With DFT-PBEsol, we obtain for CuHg2GaSe4 (I-4, tetragonal) (+1.5% shear strain between [110] and [001]) an energy difference ΔE with respect to the unstrained lattice of 0.499 meV per atom and a shear stress σs of 0.433 GPa.

Calculations on Sr3Ti2ZrO9 (P-3m1) (+2.4% biaxial strain in the (0001) plane) with DFT-PBEsol (remark: without LO-TO splitting) yield a highest optical phonon frequency at Γ of 803 1/cm.

Calculations on NbRh3 (Pm-3m, cubic) (-2% biaxial strain in the (111) plane) with DFT-PBEsol yield a V/N of 13.8 A^3/atom. In experiments on unstrained NbRh3 (Pm-3m), the volume is 14.43 Å³/atom (diffraction).

With r²SCAN+D3(BJ)-ATM, we obtain for ScPt2Al (P63/mmc, hexagonal) a computed energy band gap of 0.00 eV.